DFT results

cubic lanthanum ferrite (Pm-3m, no. 221), at 2 GPa by GGA-PBEsol → volume 11.0 Å³ per atom; vs measured: LaFeO3 (Pnma) at ambient pressure: volume 12.14 Å³/atom (275 K, diffraction)